Simulation summary

Compound  Space group  Method  Calculated bandgap [eV]  experiment
F$_8$PdPt  No. 5  HSE  2.31  -
LiClO4  P21/m  r2SCAN+rVV10  6.85  -
Br$_2$Hg$_3$Te$_2$  No. 155  HSE  2.67  Br2Hg3Te2 (I213): band gap = 2.5 eV
Bi2TeSe2  P3m1  HSE  0.94  Bi2TeSe2 (alloy, R-3m): band gap = 0.25 eV (ARPES at 10-80 K)